DFT (PBEsol) run on triclinic Sn4GeSi7 (space group P1), Ga_Sn (site 2 of 4), site fraction 1/12 finished: substitution energy = -0.33 eV
r2SCAN-L run on ScSbTe (space group I4/mmm), neutral N interstitial, 30-atom cell finished: computed gap between filled and empty levels = 0.000 eV
optPBE-vdW run on tetragonal La5Au (space group P4/mmm), (110) surface plane, 10.5 Å thick film finished: work function = 3.11 eV
DFT (r2SCAN) run on trigonal Cd7ZnSe5Te3 (space group P3m1), V_Cd⁰ (site 6 of 7), supercell of 48 atoms (remark: doubtful) finished: net spin moment of the cell = 0.137 μB, largest spin moment on one atom = 0.030 μB
r2SCAN+SOC run on trigonal Ti3Mn8Al (space group P3m1), substitutional vanadium impurity at the Ti site (next to 3 Al, 12 Mn and 1 Ti), site fraction 1/9 (remark: doubtful: it includes the strain energy of another functional's geometry) finished: substitution energy = 0.56 eV
DFT (LDA) run on cubic LaYAgCu (space group F-43m) finished: density of states within about 0.4 eV of the Fermi level = 0.968 states/eV per atom
HSE06+D3 run on rhombohedral LuOBr (space group R-3m) finished: volume = 20.2 Å³/atom; vs measured: LuOBr (P4/nmm): volume 19.73 Å³/atom (293 K, diffraction)
EAM (force field) run on orthorhombic Ni3Ag5 (space group Cmmm) finished: bulk modulus = 121 GPa
DFT (r2SCAN) run on rhombohedral FeCo2Ni2 (space group R-3m) finished: lowest optical phonon at the zone centre (negative if imaginary) = 84.54 cm⁻¹
BEEF-vdW run on monoclinic Ba3TcO6 (space group C2/m), (010) surface plane, 12.0 Å thick film finished: work function = 2.93 eV
DFT (r2SCAN) run on monoclinic La5Ir2 (space group C2/c), (001) surface plane, 3.6 Å thick film finished: density of states within about 0.2 eV of the Fermi level = 1.226 states/eV per atom
HSE06+D3 run on monoclinic Mo2SSeTe2 (space group Cm), free-standing 2D crystal, 3 monolayers finished: mean distance to the nearest neighbour = 2.506 Å, height between the outermost atoms = 17.56 Å, mean spacing of the layers = 6.885 Å